Computed values

- ReSn4 [I4/mmm]: PET-OMat-S (machine-learned potential) Debye temperature from elastic constants 202.1 K
- GaO6Y3 [Cmc21], at 4 GPa: DD-r²SCANH+SOC theoretical lowest direct band-gap energy E_dir 6.900 eV; vs experimental value: GaO6Y3 (Cmc21) at ambient pressure: band gap 5.49 eV (powder, UV-visible absorption)
- Sr2TaNbF14 [Pm], -1.5% biaxial strain in the (001) plane: r²SCAN distance from tantalum to the furthest atom in its first coordination sphere 2.007 Å, εzz (z normal to the (001) plane) 1.375 %
- Hg5MgS2Te4 [P3m1]: PBEsol cell volume per atom 31.1 Å³/atom
- B6Mo2W [R-3m]: PBEsol+DMFT theoretical energy band gap 0.00 eV
- Cd2I6LiNa [Cm]: PET-MAD-S 1.6 (machine-learned potential) ΔEf -1.13 eV per atom
- Ba2Cd2Cu2S5 [C2/m], uniaxial [001] strain of -1%: PBEsol total energy per atom referenced to zero strain 0.457 meV per atom, σ (uniaxial, tension positive) -0.674 GPa
- Cu3Ti [P63/mmc]: MACE-MPA-0 (machine-learned potential) cell volume per atom 13.3 Å³/atom
- WFe3Si2 [P4/mmm], +0.75% uniaxial strain along [100]: LDA (VWN) D(E) averaged from about 0.2 eV below to about 0.2 eV above EF 0.534 states/eV per atom
- MgSc2Se4 [R-3m]: vdW-DF3-opt2 ΔEf -1.37 eV per atom
- Bi3GaZr2 [P-4m2]: MS1 D(E) averaged from about 0.2 eV below to about 0.2 eV above EF 0.442 states/eV per atom
- AuBaSi [Pmma]: HSE06 (remark: doubtful: it includes the strain energy of another functional's geometry) ΔEf -0.57 eV per atom
- PPdY [F-43m]: r²SCAN ρ_calc 6.194 g/cc, mean distance to the closest neighbouring atom 2.701 Å, a-axis lattice constant 6.238 Å, average of the 4 shortest interatomic distances from the P site 2.701 Å
- MgSSeZn [Pmm2], (001) plane strained biaxially by +1%: PBEsol+D3(BJ) theoretical lowest direct band-gap energy E_dir 1.916 eV
- CaGeRu2SiSr [P4mm]: HSE06 D(E) averaged from about 0.4 eV below to about 0.4 eV above EF 0.242 states/eV per atom, maximum zone-centre vibrational frequency of the computational cell 384.4 cm-1, E_mix (ref. SrCaRu2Ge2 and SrCaRu2Si2, both P4mm) -5.234 meV per atom
- MoNi2Al [P63/mmc]: r²SCAN (remark: doubtful) e-ph resistivity at 300 K (I ∥ ab) 207.6 μΩ·cm, c-axis ρe-ph at 300 K 119.8 μΩ·cm, e-ph coupling constant 0.658, mean free path of electrons at 300 K 1.145 nm